{"formula": "trigonal PtSTe", "sg": "P3m1", "xc": "PET-OMat-S (machine-learned potential)", "volume per atom [Å³ per atom]": 22.1}
{"formula": "orthorhombic La₃Au₄Sn₄", "sg": "Immm", "xc": "PET-MAD-S 1.6 (machine-learned potential)", "volume per atom [Å³ per atom]": 25.2}
{"formula": "monoclinic La₃YTa₂Nb₂O₁₆", "sg": "C2", "xc": "DFT (r2SCAN)", "volume per atom [Å³ per atom]": 13.5}
{"formula": "tetragonal BaFe₂As₂", "xc": "DFT-PBEsol", "volume per atom [Å³ per atom]": 18.8, "experiment": "volume 20.43 Å³/atom (293 K, diffraction)"}
{"formula": "monoclinic Ni₃Ga₄", "sg": "C2/m", "xc": "DFT-PBE", "volume per atom [Å³ per atom]": 14.8, "experiment": "Ni3Ga4 (Ia-3d): volume 13.27 Å³/atom (diffraction)"}
{"formula": "monoclinic Na₃BSe₂S", "sg": "Cc", "xc": "PET-OMat-S (machine-learned potential)", "volume per atom [Å³ per atom]": 23.6}
{"formula": "GaInAlN3", "sg": "C2/m", "xc": "DFT-PBEsol", "volume per atom [Å³ per atom]": 10.1}
{"formula": "orthorhombic KNaTe", "sg": "Pnma", "xc": "DFT-PBE", "volume per atom [Å³ per atom]": 34.8, "experiment": "volume 33.78 Å³/atom (diffraction)"}
{"formula": "lautite (CuAsS)", "xc": "SevenNet-l3i5 (machine-learned potential)", "volume per atom [Å³ per atom]": 19.9, "experiment": "volume 19.37 Å³/atom (diffraction)"}
{"formula": "cubic MoNiSi", "sg": "F4̄3m", "xc": "PET-OMat-S (machine-learned potential)", "volume per atom [Å³ per atom]": 14.5}
{"formula": "monoclinic SrCd₂P₂", "sg": "C2/m", "xc": "PBEsol+D3", "volume per atom [Å³ per atom]": 22.6}
{"formula": "cubic ZnS", "xc": "RPBE", "volume per atom [Å³ per atom]": 21.3, "experiment": "volume 19.09 Å³/atom (diffraction)"}
{"formula": "monoclinic Mg₂Ag₅", "sg": "C2/m", "xc": "DFT-PBE", "volume per atom [Å³ per atom]": 18.0}
{"formula": "orthorhombic Pt₂GeSi", "sg": "Pmma", "xc": "DFT (r2SCAN)", "volume per atom [Å³ per atom]": 15.3}
{"formula": "orthorhombic CsI₃", "sg": "Pnma", "xc": "PET-OMAD-S (machine-learned potential)", "volume per atom [Å³ per atom]": 46.2, "experiment": "volume 47.45 Å³/atom (diffraction)"}
{"formula": "tetragonal Co₂Pd", "sg": "I4/mmm", "xc": "MEAM (force field)", "volume per atom [Å³ per atom]": 12.3}